First-principles data

Task: estimate the AM05 result for Pt2Si (I4/mmm) (-1% uniaxial strain along [001]).
Answer: average volume per atom 15.2 Å3/atom
In the lab, unstrained Pt2Si (I4/mmm) shows a volume of 15.49 Å³/atom (diffraction).

Q: What does PBEsol give for Hf₂Ta₃MoC₆ (P3̄m1)?
A: The ΔE_f is -0.69 eV/atom.